Within r2SCAN+rVV10, KBiMgI₆ in P312, No. 149 is found to have a volume of 42 Å³ per atom.
Within r2SCAN+rVV10, tetragonal K₂SnCl₆ is found to have a volume of 27 Å³ per atom. As measured, K2SnCl6 (P4/mnc) has a volume of 27.61 Å³/atom (diffraction).